compound & space group & system & experiment & theory & remark & result \\
\hline
MgGaAlSeSTe2 & P1 & +1.5% biaxial strain in the (010) plane & - & DFT-PBEsol & without LO-TO splitting & ω_max(Γ) 391 cm-1 \\
ScIrGa5 & P4/mmm, tetragonal & - & - & DFT-PBEsol & - & formation energy per atom -0.54 eV per atom \\
Sc2RhNi & P4/mmm, tetragonal & at the lattice parameters of Sc2RhPd & - & DFT-r2SCAN & without LO-TO splitting & ω_max(Γ) 276 cm-1 \\
La2MgCd & P4/mmm, tetragonal & - & - & r2SCAN+D4 & - & calculated E_gap 0.00 eV \\
Li2CdSiSe3Te & Cm, monoclinic & - & - & WC & - & cell volume per atom 25.2 Å³/atom \\
ScInN2 & P-4m2 & - & - & SevenNet-0 (machine-learned potential) & - & highest Γ-point phonon frequency of the simulation cell 601.6 cm-1; mixing energy relative to InN and ScN in the F-43m structure -8.208 meV per atom \\
BaPt2Cd & R-3m, rhombohedral & - & - & DFT-HSE06 & - & average DOS within approximately ±0.2 eV of the Fermi level 0.347 states/eV per atom; average vF 8.372 10⁵ m/s; Voigt–Reuss–Hill shear modulus 25.30 GPa; E_Hill 66.29 GPa; elastic stiffness coefficient c11 140.9 GPa; elastic stiffness coefficient c12 59.13 GPa \\
TlAlPAs & Cc, monoclinic & - & - & DFT-r2SCAN & - & conduction-band effective mass 0.07 m_e \\
Ge3Si2 & R-3m & - & - & DFT-HSE06 & - & calculated direct band gap 1.323 eV \\
HfTiCN & Pmn2_1, orthorhombic & - & - & DFT-PBEsol & - & bulk modulus B 243 GPa \\
Ca6Pd2SbAu3 & Immm & - & - & DFT-r2SCAN & - & calculated E_gap 0.00 eV \\
ZnIn2 & I4/mcm, tetragonal & - & - & DFT-HSE06 & - & calculated E_gap 0.00 eV \\
cobalt(III) phosphate & C2/m, monoclinic & - & - & HSE06+D3(BJ) & - & calculated E_gap 4.38 eV \\
orthorhombic indium vanadate & - & - & bulk modulus = 69 GPa (powder, synchrotron X-ray diffraction in a diamond-anvil cell) & DFT-PBEsol & - & bulk modulus B 82 GPa \\
BeHgZn2S4 & R3m, rhombohedral & - & - & DFT (LDA) & - & cell volume per atom 18.8 Å³/atom \\
Ba2Rh2Al & R-3m, rhombohedral & - & - & DFT-HSE06 & - & cell volume per atom 32.6 Å³/atom \\
Sc2SbTe & P4/mmm, tetragonal & - & - & DFT-r2SCAN & - & cell volume per atom 25.4 Å³/atom \\
HfRu2Cd & P4/mmm, tetragonal & - & - & DFT-PBEsol & without LO-TO splitting & ω_max(Γ) 233 cm-1 \\
NbAu & Cmme, orthorhombic & - & - & SG4 & - & formation energy per atom -0.14 eV per atom \\
Ta5Cr & P4/mmm, tetragonal & - & - & DFT-r2SCAN & - & D_calc 15.62 g/cm3; mean NN distance 2.771 angstrom; unit-cell parameter a 3.210 angstrom; unit cell dimension c 9.875 angstrom; avg. NN distance at the Cr site (8 neighbors) 2.711 angstrom \\
OsSi4Sb4 & P1 & - & - & DFT-PBEsol & - & polycrystalline shear wave velocity 2.967 km/s; Debye temperature ΘD from the average sound velocity 346.4 K \\
Al3PAs2 & P6_3mc, hexagonal & [1-100] axis strained uniaxially by -3% & - & GFN1-xTB (tight binding) & - & cell volume per atom 21.2 Å³/atom \\
CuAl2-type AgIn2 & - & P = 0.5 GPa & AgIn2 (I4/mcm) at ambient pressure: volume = 22.17 Å³/atom (diffraction) & DFT-PBEsol & - & cell volume per atom 21.6 Å³/atom \\
CsKCdS2 & P3m1, trigonal & - & - & DFT-PBEsol & - & conduction-band effective mass 0.21 m_e \\